Calculated properties

r²SCAN predicts that fluorite-type BiO2 has a volume of 13.6 Å³ per atom. When BiO2 (P21/m) is measured, the volume is 23.80 Å³/atom (298 K, diffraction).